rhombohedral BaFe$_{2}$O$_{4}$ (#166) by r2SCAN+U → formation energy from the elements -2.07 eV/atom
sinoite (Si$_{2}$ON$_{2}$) by r2SCANh → formation energy from the elements -1.86 eV/atom; vs measured: formation enthalpy = -888 kJ/mol (powder, 298.15 K, Knudsen-cell mass spectrometry)
GdIrO3 (Imma) by r2SCAN meta-GGA → formation energy from the elements -2.15 eV/atom
tetragonal MnCo$_{2}$Ir (#123) by r2SCAN meta-GGA → formation energy from the elements -0.16 eV/atom
TiIn2C (Pmmn) by r2SCAN meta-GGA → formation energy from the elements -0.48 eV/atom
trigonal PdHfSe$_{3}$ (#164), non-spin-polarized by r2SCAN+rVV10 → formation energy from the elements -0.94 eV/atom
triclinic Pd$_{5}$Si$_{2}$F$_{2}$ (#1) by r2SCAN meta-GGA → formation energy from the elements -1.12 eV/atom
monoclinic VO$_{2}$ (#14) by r2SCAN meta-GGA → formation energy from the elements -2.61 eV/atom; vs measured: formation enthalpy = -341.2 kcal/mol for V2O4 (monoclinic distorted rutile, 298.15 K)
monoclinic Na$_{7}$AgPd$_{4}$Te$_{7}$Se (#8) by r2SCAN meta-GGA → formation energy from the elements -0.74 eV/atom
tetragonal BaS$_{3}$ (#100) by HSEsol → formation energy from the elements -1.22 eV/atom
Os2TaAl (P-3m1) by r2SCAN meta-GGA → formation energy from the elements -0.61 eV/atom
tetragonal Pb$_{3}$TiO$_{4}$ (#130) by r2SCAN+U+rVV10 → formation energy from the elements -1.72 eV/atom